Task: estimate the EAM (force field) result for FePt (Pm-3m) (remark: not the ground state; without LO-TO splitting).
Answer: highest zone-center phonon 229 cm-1

Task: estimate the DFT-PBEsol result for Co2Cu3Al3 (P-6m2).
Answer: density of states within about 0.2 eV of the Fermi level 0.666 states/eV per atom and largest spin moment on one atom 0.000 μB

Task: estimate the DFT-r2SCAN result for potassium chlorostannate (Fm-3m) (under 1 GPa pressure).
Answer: volume 26.5 Å³/atom
When K2SnCl6 (Fm-3m) at ambient pressure is measured, the volume is 27.45 Å³/atom (diffraction).

Task: estimate the DFT (LDA) result for D0a MoNi3 ([010], [001] shear strain component = +1.5%).
Answer: density of states within about 0.2 eV of the Fermi level 0.778 states/eV per atom

Q: What does rVV10 give for a sheet of PbSe (+0.5% uniaxial strain in its plane, at right angles to a shortest lattice vector)?
A: The electron effective mass is 0.13 m_e.

Task: estimate the mBJ result for GeC2O6 (C222).
Answer: electron effective mass 0.69 m_e

Q: What does PET-OMat-S (machine-learned potential) give for PtCuGa6 (P-6m2) (remark: without LO-TO splitting)?
A: The highest zone-center phonon is 179 cm-1.

Q: What does PET-OMat-S (machine-learned potential) give for CdHg4S5 (I-4m2) (+1.5% axial strain in the [110] direction)?
A: The energy relative to the unstrained cell is 0.562 meV/atom and the uniaxial stress, positive in tension is 0.432 GPa.